First-principles data

wurtzite gallium(III) nitride (P = 10 GPa) was studied in Tersoff (force field), where its volume equals 10.9 Å³ per atom. When GaN (P63mc) at ambient pressure is measured, the volume is 11.52 Å³/atom (diffraction).
Within GGA-PBEsol, InAl5N3P3 (P3m1) is found to have a volume of 15.6 Å³ per atom.